Simulation summary

vdW-DF2 run on ordered Ga0.5Al0.5Se (No. 187) finished: directionally averaged hole effective mass (harmonic mean) = 0.247 m₀, G_H = 14.06 GPa, isotropic Young's modulus in the Voigt–Reuss–Hill (VRH) scheme = 35.45 GPa, elastic stiffness constant C11 = 76.97 GPa, elastic stiffness constant C12 = 19.82 GPa
BEEF-vdW run on MgZrZn (P4/nmm) finished: lowest zone-center optical phonon frequency (negative if imaginary) = 67.61 cm-1
HSE06 hybrid DFT run on Ag2S3SeTl2 (No. 5) finished: calculated minimum direct band gap = 0.328 eV
MACE-MPA-0 (machine-learned potential) run on Al5CuY (No. 123) finished: lowest zone-center optical phonon frequency (negative if imaginary) = 123.8 cm-1
DFT (PBEsol) run on C6CrMoSi4 (No. 156) finished: lowest zone-center optical phonon frequency (negative if imaginary) = 79.73 cm-1
DFT (PBEsol) run on NbTi3Si2Ge2 (Pmmm) finished: elastic Debye temperature θ_D = 378.0 K
r2SCAN+D4 run on Sr2P2O7 (C2/m) finished: volume per atom = 14.6 Å3/atom; vs observed: Sr2P2O7 (Pna21): volume = 14.42 Å³/atom (diffraction)
DFT (PBEsol) run on BiIrZr (No. 216) finished: elastic stiffness constant C44 = 60.55 GPa, Hill-averaged Poisson ratio = 0.317, longitudinal wave velocity of the polycrystalline aggregate = 4.292 km s⁻¹, transverse wave speed c_T in a polycrystalline solid = 2.220 km s⁻¹, elastic Debye temperature θ_D = 264.5 K
DD-RSH-CAM run on MgInAlSe4 (I-4), +1.5% biaxial strain in the (110) plane, other dimensions held finished: calculated minimum direct band gap = 3.289 eV
HSE06 hybrid DFT run on CuLaY4 (No. 123) finished: elastic stiffness constant C33 = 65.73 GPa, elastic stiffness constant C44 = 27.21 GPa, Hill-averaged Poisson ratio = 0.272, longitudinal wave velocity of the polycrystalline aggregate = 3.725 km s⁻¹, transverse wave speed c_T in a polycrystalline solid = 2.086 km s⁻¹, elastic Debye temperature θ_D = 221.3 K
DFT (PBEsol) run on F6MgTl2Zn (No. 225) finished: transverse wave speed c_T in a polycrystalline solid = 2.150 km s⁻¹, elastic Debye temperature θ_D = 299.0 K
HSE06 hybrid DFT run on ordered NaBr0.25Cl0.75 (No. 38) (remark: doubtful: the cell and its end members may not have kept one structure) finished: energy of mixing ΔE_mix (reference states: NaBr and NaCl, both in space group P42/mnm) = 2.289 meV/atom
rSCAN run on MgPdRhZn (No. 216) finished: DOS near E_F (about ±0.2 eV) = 0.288 states/eV per atom, average electron speed at the Fermi level = 6.970 10⁵ m/s
DFT (PBEsol) run on FeMn2Ti3 (No. 123), (001) plane strained biaxially by +3%, remaining dimensions unchanged finished: lowest zone-center optical phonon frequency (negative if imaginary) = 99.82 cm-1
MACE-MPA-0 (machine-learned potential) run on HfMgN2 (No. 141) finished: volume per atom = 11.1 Å3/atom
DFT (PBEsol) run on ZnZr3 (No. 139) finished: formation energy per atom = -0.14 eV per atom